Simulation summary

With r2SCAN, we obtain for tetragonal La3Dy in I4/mmm, #139 (remark: 4f levels left out) a calculated VBM–CBM gap of 0.0 eV.

With HSE06, we obtain for Na3BiMg2O6 in C2/m a calculated VBM–CBM gap of 3.6 eV.

With TASK, we obtain for orthorhombic CuInSeS in I2_12_12_1, #24 a calculated VBM–CBM gap of 0.7 eV. In the lab, CuInSeS (alloy, I-42d) shows a band gap of 1.2 eV.

Calculations on orthorhombic ordered CdTe0.25Se0.75 in Pmm2, #25 with DD-RSH-CAM with spin-orbit coupling yield a calculated VBM–CBM gap of 1.6 eV.

Calculations on triclinic As2OS2 in P-1, #2 with HSE06 yield a calculated VBM–CBM gap of 2.1 eV.

Calculations on orthorhombic CsPrHgSe3 in Cmcm, #63 with HSEsol (remark: 4f levels left out) yield a calculated VBM–CBM gap of 2.2 eV.

With r2SCAN, we obtain for CdFeO4 in P2/c a calculated VBM–CBM gap of 0.3 eV.

With r2SCAN, we obtain for monoclinic FeAs4 in P2_1/c, #14 a calculated VBM–CBM gap of 0.6 eV.

Calculations on Zn2As2O7 in C2/m with r2SCAN yield a calculated VBM–CBM gap of 2.8 eV.

Calculations on zinc rhodate spinel with HSE06 yield a calculated VBM–CBM gap of 2.9 eV. Measurements on it find a band gap of 2.2 eV (spinel, approximate value).

Calculations on tetragonal AgHg2InTe4 in I-42m, #121 with HSE06 yield a calculated VBM–CBM gap of 0.5 eV.

With r2SCAN, we obtain for ErRh2B2C in I4/mmm (remark: 4f levels left out) a calculated VBM–CBM gap of 0.0 eV.